DFT results

Crystal  Symmetry  Case  Functional  Result  observed
tetragonal ReO<sub>5</sub>P  P4/n, tetragonal  -  r²SCAN  E<sub>form</sub> -1.86 eV atom⁻¹  -
cubic SnGd<sub>3</sub>C  Pm-3m, cubic  -  r²SCAN  E<sub>form</sub> -0.69 eV atom⁻¹  -
CsCl-type rubidium hydride  -  -  r²SCAN+rVV10  calculated bandgap 2.94 eV  RbH (Fm-3m): band gap = 4.91 eV (powder, optical transmission)
tetragonal niobium oxyphosphate  -  -  G0W0@r²SCAN  bandgap calculated with G0W0 5.75 eV  -
antiperovskite PbLa<sub>3</sub>C  -  -  r²SCAN+rVV10  magnetic moment 0.00 μ_B/atom  -
tetragonal Pd<sub>2</sub>RaP<sub>2</sub>  I4/mmm, tetragonal  -  r²SCAN  mean atomic volume 22.0 Å³/atom  -
orthorhombic CaBaSiO<sub>4</sub>  Pnma, orthorhombic  -  r²SCAN  calculated smallest direct gap 5.07 eV  -
trigonal Tl<sub>3</sub>SbO<sub>3</sub>  P-3, trigonal  -  HSE  calculated bandgap 1.50 eV  -
cubic lithium bismuthide  -  H interstitial defect (H<sub>i</sub>)  the study of a defect in HSE06 (on r²SCAN+rVV10's structures)  donor ionisation energy E<sub>C</sub> − E<sub>D</sub> calculated with HSE06 0.76 eV; HSE06 acceptor ionisation energy of the defect, measured from the top of the valence band 0.05 eV; deepest defect level from the nearest band edge (HSE06) 0.05 eV  -
monoclinic indium antimonate  P2<sub>1</sub>/c, monoclinic  -  HSE  calculated bandgap 2.45 eV  -
tetragonal Ga<sub>5</sub>CoNb  P4/mmm, tetragonal  -  r²SCAN  magnetic moment 0.00 μ_B/atom  -
SiO<sub>2</sub> molecular sieve with the ATO structure at 4 bar and 390 K  -  Xe/Kr mixture, 20% Xe  VASP (PBE-TS)  separation selectivity 9.72  -
r-boron nitride  -  (11-20) face, atoms: as cut  HSE06, with the vacuum from r²SCAN+rVV10  ionisation energy calculated with HSE06 7.30 eV; electron affinity (EA) from the HSE06 hybrid functional 1.84 eV  BN (cubic, F-43m): electron affinity = -0.3 eV
Ga-containing Ge(001) in equilibrium with a reservoir of Br at Δμ = −0.04 eV  -  -  r²SCAN  surface free energy 0.263 J/m2; clearing chemical potential -0.854 eV; distance in chemical potential to a phase boundary 0.77 eV; energy of the segregated relative to the unsegregated state -0.0489 eV  -
orthorhombic Au<sub>2</sub>Cu<sub>2</sub>Sr<sub>3</sub>  Immm, orthorhombic  -  GGA-PBE  calculated density 6.87 g/cm³; decomposition energy (negative if stable) 16 meV per atom; E<sub>coh</sub> 3.05 eV atom⁻¹; Fermi-level density of states 0.51 per eV per atom  -
Ce3Ni4Si4  I4/mmm  -  r²SCAN  mean atomic volume 17.1 Å³/atom  -